## Zr2HfCN2 (space group I4/mmm)
PET-OMat-S (machine-learned potential) results
formation energy: -1.58 eV per atom

## CNNbZr (space group P4/mmm), SL with (m, n) = (1, 1)
TPSS results
density of states within about 0.4 eV of the Fermi level: 0.378 states/eV per atom

## B1 PbS
PBE results
lattice constant a: 6.007 Å
density: 7.330 g/cm³
mean distance to the nearest neighbour: 3.004 Å
mean distance from S to its 6 nearest neighbours: 3.004 Å
experimental value: a = 5.94 Å (295 K, synchrotron X-ray powder diffraction), density 7.5 g/cm³ (cubic)

## TaWZr (space group Imma)
EAM (force field) results
shear modulus (Hill average): 79.54 GPa
Young's modulus (Hill average): 208.5 GPa
highest zone-centre vibration of the computed cell: 356.0 cm⁻¹